CdHg3Te4 (R3m) / DFT (r2SCAN) / lattice parameter a 4.649 angstrom / lattice constant c 45.47 angstrom
SrScIn, (100) film, about 7 Å thick (on the ordered crystal's own axes) / DFT-PBEsol / lattice parameter a 4.919 angstrom / unit cell dimension b 7.701 angstrom / average nearest-neighbor distance 3.038 angstrom / thickness between the outermost atoms 4.769 angstrom
Ba2LaTaO6 (C2/m, #12), point defect Hf_La, 1 of 4 replaced / DFT (r2SCAN) / lattice parameter a 10.47 angstrom / unit cell dimension b 6.043 angstrom / lattice constant c 6.082 angstrom / avg. dopant–NN distance (6 neighbors) 2.142 angstrom / change in average atomic volume -2.672 %
Ti4FeZn (P4/mmm, #123) / DFT (r2SCAN) / lattice parameter a 2.964 angstrom / lattice constant c 10.28 angstrom
Ca2Pd3AuSi4 (P-4m2, #115), point defect Cd_Au, 1 of 4 replaced / DFT (r2SCAN) / lattice parameter a 4.238 angstrom / lattice constant c 9.921 angstrom / avg. dopant–NN distance (4 neighbors) 2.601 angstrom / change in average atomic volume 0.554 %
monoclinic ZrO2 (P21/c) / DFT (r2SCAN) / lattice parameter a 5.154 angstrom / unit cell dimension b 5.227 angstrom / lattice constant c 5.330 angstrom [observed: a = 5.148, b = 5.203, c = 5.316 Å (on the paper's own axes)]
NaAg2TlSe2 (P-3m1, #164), point defect Br_Se, 1 of 18 replaced / DFT (r2SCAN) / lattice parameter a 4.517 angstrom / lattice constant c 8.356 angstrom / avg. dopant–NN distance (3 neighbors) 2.866 angstrom / change in average atomic volume 0.746 %
Sc2FeC2 (C2/m, #12), point defect Mn_Fe, 1 of 6 replaced / DFT-PBEsol / lattice parameter a 10.15 angstrom / unit cell dimension b 4.609 angstrom / lattice constant c 6.198 angstrom / avg. dopant–NN distance (3 neighbors) 1.825 angstrom / change in average atomic volume 0.194 %
Sr2Au2PAs (P-6m2) / DFT (r2SCAN) / lattice parameter a 4.421 angstrom / lattice constant c 8.504 angstrom
Cs3GaP2 (P21/c, #14) / DFT (r2SCAN) / lattice parameter a 11.23 angstrom / unit cell dimension b 8.745 angstrom / lattice constant c 19.07 angstrom / conventional unit cell angle β 99.64 ° [observed: a = 11.173, b = 8.661, c = 18.939 Å (diffraction, on the paper's own axes)]
cubic CaSiO3 perovskite (Pm-3m), Bi substituting for Si, 1 in 8 / DFT (r2SCAN) / lattice parameter a 3.676 angstrom / avg. dopant–NN distance (6 neighbors) 2.041 angstrom / change in average atomic volume 9.103 %
PdNF (P-1, #2) / DFT-PBEsol / lattice parameter a 2.969 angstrom / unit cell dimension b 5.240 angstrom / lattice constant c 5.564 angstrom
Mg4Ni2PdCu (C2/m) / DFT (r2SCAN) / lattice parameter a 7.548 angstrom / unit cell dimension b 4.351 angstrom / lattice constant c 7.557 angstrom / density 5.463 g/cm³ / average nearest-neighbor distance 2.656 angstrom / avg. distance from Pd to its 8 NNs 2.672 angstrom
Ti2Ni (Fd-3m, #227), point defect Mg_Ti (14-fold site), 1 of 16 replaced / DFT (r2SCAN) / lattice parameter a 11.25 angstrom / avg. dopant–NN distance (14 neighbors) 2.901 angstrom / change in average atomic volume 0.209 %
Sc2Au3In (P-3m1, #164) / DFT (r2SCAN) / lattice parameter a 4.760 angstrom / lattice constant c 11.82 angstrom
ThNF (R-3m, #166), point defect Ce_Th, 1 of 8 replaced / hybrid DFT (HSE06) / lattice parameter a 3.981 angstrom / lattice constant c 20.28 angstrom / avg. dopant–NN distance (8 neighbors) 2.495 angstrom / change in average atomic volume -0.939 %